VO (Fm-3m): calculated and measured properties

Density. Calculations give 5.6 g/cm³ with DFT-r2SCAN. Experiment gives 5.758 g/cm³ (rock-salt, 287 K), 5.76 g/cm³ (cubic, defect NaCl type), 5.55 g/cm³ (rock salt, 298.15 K, highly defective lattice, about 15% below X-ray density, pyknometry) and 5.5 g/cm³.

Cohesive energy. Calculations give 5.96 eV/atom with DFT-r2SCAN. In the lab it is 1195 kJ/mol, or 6.193 eV per atom (heats of formation) and 6.1555 eV per atom (cubic, 0 K).

Volume. Calculations give 10.42 Å³/atom with PBE+U and 9.92 Å³/atom with DFT-r2SCAN. Experiment gives 8.74 Å³/atom (diffraction).

Formation energy. Calculations give -2.202 eV/atom with DFT-r2SCAN. In the lab it is -432 kJ/mol, or -2.24 eV/atom (formation enthalpy, face-centred cubic, NaCl type, 298 K) and -431.8 kJ/mol, or -2.238 eV/atom (formation enthalpy, face-centred cubic, 298 K).